When MoVS3Se (#156) is calculated with HSEsol, the calculated band gap Eg is 0.0 eV.

We ran r²SCAN50 on LuMgNO (#123) (+3% biaxial strain in the (110) plane, other dimensions held) and found that its calculated band gap Eg is 5.1 eV.

We ran PBEsol on AgCuIn2Se4 (#82) (+4.5% shear strain between [001] and [100]) and found that its calculated band gap Eg is 0.0 eV. In experiments on AgCuIn2Se4 (alloy, I-42d), the band gap is 1.09 eV (film, 300 K, optical transmission).

When RbAlPH (P63mc) is calculated with PBEsol, the calculated band gap Eg is 2.1 eV.

When BaCuGe3 (#107) (on the lattice of BaAuGe3) is calculated with HSE12, the calculated band gap Eg is 0.0 eV.

When VTi3Si2Ge2 (#6) (on the lattice of ZrTi3Si2Ge2) is calculated with rMS-RPBEl, the calculated band gap Eg is 0.0 eV.

When Fr2LuAgBr6 (Fm-3m) (-1.5% uniaxial strain along [110]) is calculated with r2SCAN, the calculated band gap Eg is 3.5 eV.

When 2H-molybdenum ditelluride (-1% uniaxial strain along [11-20]) is calculated with r²SCAN+rVV10, the calculated band gap Eg is 0.9 eV. In the lab, unstrained MoTe2 (2H, P63/mmc) shows a band gap of 1.0 eV.

When C54 titanium disilicide is calculated with HSEsol, the calculated band gap Eg is 0.0 eV. In experiments on TiSi2 (Fddd), the band gap is 0 eV (a metal, no gap).

We ran HSE03 on TiGe (#71) and found that its calculated band gap Eg is 0.0 eV.

When ZrSe (#187) (on the lattice of ZrTe) is calculated with HSE06, the calculated band gap Eg is 0.0 eV.

When K2AlTlTe4 (I-42m) is calculated with HISS, the calculated band gap Eg is 1.7 eV.

When Be2Zn2STe3 (#6) is calculated with HSE06, the calculated band gap Eg is 2.0 eV.

When Hf3TaC2N2 (#65) (on the lattice of Hf3ZrC2N2) is calculated with HSE06, the calculated band gap Eg is 0.0 eV.

When TaNb2Mo3 (#123) is calculated with LDA+SOC, the calculated band gap Eg is 0.0 eV.

We ran HSE06 on Mg2B3 (#12) (remark: doubtful: it relaxed to a cell whose proportions differ from the given one's by over 8%) and found that its calculated band gap Eg is 0.0 eV.

We ran HISS on B4AlPSb4 (#160) and found that its calculated band gap Eg is 0.0 eV.

We ran HSE06 on KCd2GaSe4 (#82) and found that its calculated band gap Eg is 1.6 eV.

When In2NAs (#156) (+3% biaxial strain in the (10-10) plane) is calculated with LDA, the calculated band gap Eg is 0.0 eV.

We ran HSE06 on Ca2Sb2O7 (C2/m) and found that its calculated band gap Eg is 4.3 eV. In the lab, Ca2Sb2O7 (Imma) shows a band gap of 3.6 eV (powder).

We ran r2SCAN on PbSc2GeO6 (#146) (on the lattice of PbSc2SnO6) and found that its calculated band gap Eg is 2.7 eV.

When NaCl-type indium monotelluride is calculated with BLYP, the calculated band gap Eg is 0.0 eV. In experiments on InTe (I4/mcm), the band gap is 0.22 eV (polycrystal, optical absorption).

We ran PBEsol on Al5Bi2AsSb2 (#160) and found that its calculated band gap Eg is 0.0 eV.

When BSH (#11) (on the lattice of BSF) is calculated with DD-PBE0, the calculated band gap Eg is 5.8 eV.

When SrZrN2 (#166) (+1.2% biaxial strain in the (0001) plane) is calculated with r2SCAN, the calculated band gap Eg is 0.7 eV.

We ran DD-r²SCANH on GaAl4As5 (#44) and found that its calculated band gap Eg is 2.3 eV.

When Sr2CaMgO4 (#119) is calculated with GW (G0W0@HSE06), the calculated band gap Eg is 5.9 eV.

When LiAgAl2Te4 (#82) is calculated with HSE06, the calculated band gap Eg is 2.7 eV.

When ScNaSe2 (#160) (on the lattice of ScAgSe2) is calculated with HSE06, the calculated band gap Eg is 2.5 eV.

When Lu2InSn3O6 (#12) (-2% biaxial strain in the (010) plane) is calculated with r2SCAN, the calculated band gap Eg is 0.0 eV.

When ThNF (R-3m) (+2.25% biaxial strain in the (0001) plane) is calculated with HSE06, the calculated band gap Eg is 3.3 eV. In the lab, unstrained ThNF (R-3m) shows a band gap of 3.0 eV (approximate experimental value).

We ran MVS on Rb3RhH6 (#225) (-2.4% uniaxial strain along [110], other dimensions held) and found that its calculated band gap Eg is 3.4 eV.